{"compound": "monoclinic Be₅Se₂Te₃", "space_group": "C2", "method": "r2SCAN+rVV10", "formation energy from the elements [eV atom⁻¹]": -0.63}
{"compound": "SrAcCrO4", "space_group": "I4mm", "method": "DFT (r2SCAN)", "density ρ [g/cm^3]": 7.39, "signed distance to the hull of all other phases (positive above) [meV/atom]": -6, "energy of cohesion [eV atom⁻¹]": 6.00}
{"compound": "tetragonal Ga₇PdPr₂", "space_group": "P-4m2", "method": "DFT-PBEsol", "remark": "4f moments left out", "total magnetic moment per atom [Bohr magnetons per atom]": 0.00}
{"compound": "monoclinic Ir₂Mn(10-1) surface", "space_group": "Cm", "method": "DFT (r2SCAN)", "E_surf [J/m^2]": 2.45}
{"compound": "defect chalcopyrite Al₂Te₄Zn", "method": "Boltzmann equation in r2SCAN", "coherence fraction κC/(κP + κC) at 300 K from r2SCAN BTE calculations [%]": 0.59, "κph anisotropy (most conductive over least conductive direction) at T = 300 K in r2SCAN": 1.09, "smallest principal value of the lattice thermal conductivity tensor at 300 K calculated with the r²SCAN functional [W m⁻¹ K⁻¹]": 6.00, "mean relative phonon linewidth at 300 K (r2SCAN) [%]": 0.7, "mean κ_lat at T = 300 K obtained by solving the phonon Boltzmann equation with r2SCAN force constants [W m⁻¹ K⁻¹]": 6.19}
{"compound": "triclinic AlO₄V", "space_group": "P-1", "method": "DFT (r2SCAN)", "absolute ratio of negative- to positive-Grüneisen mode contributions to thermal expansion at 300 K, calculated with r²SCAN [%]": 20, "mean linear thermal expansion coefficient at 300 K within the full quasi-harmonic approximation (r2SCAN) [ppm/°C]": 2.9, "thermal pressure slope ΔPth/ΔT from 300 to 1000 K (r2SCAN) [MPa/K]": 1.59}
{"compound": "orthorhombic B₂O₄Sr", "space_group": "Pbcn", "method": "DFT (r2SCAN)", "mean atomic volume [Å³/atom]": 12.3, "experimental value": "volume = 12.26 Å³/atom (293 K, diffraction)"}
{"compound": "rhombohedral GeS₂", "space_group": "R-3m", "method": "Boltzmann equation in r2SCAN+rVV10", "coherence fraction κC/(κP + κC) at 300 K from r2SCAN BTE calculations [%]": 2.10, "r2SCAN Boltzmann-equation mean phonon linewidth relative to frequency at 300 K [%]": 2.37, "direction-averaged lattice thermal conductivity κL at 300 K from dispersion-corrected r2SCAN [W m⁻¹ K⁻¹]": 8.3}